Calculated properties

A15 AuNb₃ by r²SCAN -> maximum local moment m_max 0.14 Bohr magnetons, μ0M 0.11 T, magnitude of the spin polarisation of the Fermi-level density of states 14 %, lowest energy among non-FM spin configurations, referenced to FM 1.5 meV per magnetic atom
As₃CsMn₄ (P4/mmm, no. 123) by r2SCAN+rVV10 -> maximum local moment m_max 3.96 Bohr magnetons, μ0M 0.00 T, lowest energy among non-FM spin configurations, referenced to FM -393 meV per magnetic atom
FMnO (Pmmn, no. 59) by r2SCAN+rVV10 (remark: the magnetic order is undecided) -> maximum local moment m_max 3.38 Bohr magnetons, μ0M 0.00 T, magnitude of the spin polarisation of the Fermi-level density of states 0.0 %, lowest energy among non-FM spin configurations, referenced to FM -1.1 meV per magnetic atom
Br₂Cl₇Fe₂Tl₃ (Cm, no. 8) by r2SCAN+U+rVV10 -> maximum local moment m_max 3.94 Bohr magnetons, μ0M 0.00 T, lowest energy among non-FM spin configurations, referenced to FM -19.6 meV per magnetic atom
Cs₃Fe₂MnO₆ (I4̄2d, no. 122) by r2SCAN+U -> maximum local moment m_max 3.69 Bohr magnetons, μ0M 0.00 T, lowest energy among non-FM spin configurations, referenced to FM -207 meV per magnetic atom
As₂BiNp₃Pd₂ (R3̄m, no. 166) by GGA-PBE -> maximum local moment m_max 3.76 Bohr magnetons, μ0M 0.74 T, magnitude of the spin polarisation of the Fermi-level density of states 100 %, lowest energy among non-FM spin configurations, referenced to FM 18 meV per magnetic atom
NpNiB4 (I4/mmm) by r²SCAN (remark: the magnetic order is undecided) -> maximum local moment m_max 3.12 Bohr magnetons, μ0M 0.70 T, magnitude of the spin polarisation of the Fermi-level density of states 38 %
Fe₄Ge₂Y (P4₂/mnm, no. 136) by r²SCAN -> maximum local moment m_max 2.70 Bohr magnetons, μ0M 1.09 T, magnitude of the spin polarisation of the Fermi-level density of states 31 %, lowest energy among non-FM spin configurations, referenced to FM 53 meV per magnetic atom [lab value: Fe4Ge2Y (Pnnm): ordered moment = 0.63 μB (polycrystal, for Fe, 1.5 K, neutron powder diffraction)]
Cs2TaCl6 (Fm-3m) by GGA-PBE -> maximum local moment m_max 0.54 Bohr magnetons, μ0M 0.04 T, magnitude of the spin polarisation of the Fermi-level density of states 100 %, lowest energy among non-FM spin configurations, referenced to FM 15 meV per magnetic atom
EuNiO₃ (Pnma, no. 62) by r²SCAN -> maximum local moment m_max 6.05 Bohr magnetons, μ0M 1.52 T, magnitude of the spin polarisation of the Fermi-level density of states 100 %, lowest energy among non-FM spin configurations, referenced to FM 11 meV per magnetic atom
Fe₂O₃ (P3̄1c, no. 163) by r²SCAN (remark: the magnetic order is undecided) -> maximum local moment m_max 3.89 Bohr magnetons, μ0M 1.11 T, lowest energy among non-FM spin configurations, referenced to FM -246 meV per magnetic atom [lab value: Fe2O3 (hematite, R-3c): ordered moment = 4.9 μB (for Fe, bulk); Fe2O3 (γ (maghemite)): saturation magnetisation = 0.503 T (bulk)]
CuF₆Ni (P1̄, no. 2) by r2SCAN+U -> maximum local moment m_max 1.58 Bohr magnetons, μ0M 0.13 T